| Crystal | Space group | Functional | Volume per atom [Å³ per atom] | lab value |
|---|---|---|---|---|
| Bi2Fe4O9 | Pbam | r2SCAN | 13.6 | volume = 13.34 Å³/atom (diffraction) |
| Ti5Mo2 | #166 | r2SCAN | 16.5 | - |
| MnFeSnSe3 | #129 | r2SCAN+rVV10 | 24.1 | - |
| TiWC2 | #123 | r2SCAN | 10.2 | - |
| YNbF6 | #194 | r2SCAN | 19.5 | - |
| TaBeB | #187 | r2SCAN | 9.9 | - |
| YCrNbO6 | #13 | r2SCAN+U | 11.3 | - |
| Ag2CuO(SeO3) | #2 | r2SCAN+rVV10 | 13.5 | - |
| Y2NiSiO6 | #4 | r2SCAN+U | 12.2 | - |
| CoZrRuO6 | #10 | r2SCAN+U | 10.8 | - |
| MnN | #31 | PBEsol | 9.5 | - |
| Cu2MnHfS4 | Pc | r2SCAN+rVV10 | 18.5 | - |
| Ag3Ga2P3 | #3 | r2SCAN+rVV10 | 19.1 | - |
| SrAlSi5O2N7 | #1 | r2SCAN+rVV10 | 12.1 | - |
| InRhTiO5 | P-1 | r2SCAN+U | 11.4 | - |
| CoWO3(SeO4) | #4 | r2SCAN+U+rVV10 | 13.6 | - |
| La8Fe4Ti4GeAsP2N12 | Pm | r2SCAN | 15.8 | - |
| NiZrWN4 | #2 | r2SCAN | 12.1 | - |
| Zn3In2O4 | #166 | r2SCAN | 13.3 | - |
| Ta3O2 | P4/mmm | r2SCAN | 14.4 | - |
| Hf2TiO5 | #14 | r2SCAN+U | 12.1 | - |
| SrSc2O2 | #59 | r2SCAN | 20.4 | - |
| ZnAu3GaSe4 | #10 | r2SCAN+rVV10 | 23.9 | - |
| Sn3Bi2 | #166 | r2SCAN+rVV10 | 31.0 | - |